KLYF (space group P2_1/c, monoclinic) | r2SCAN meta-GGA | volume per atom 13.5 Å3/atom; vs observed: volume = 13.68 Å³/atom (diffraction)
cubic perovskite NiAgF3 | r2SCAN+U | net magnetization 0.00 μB/atom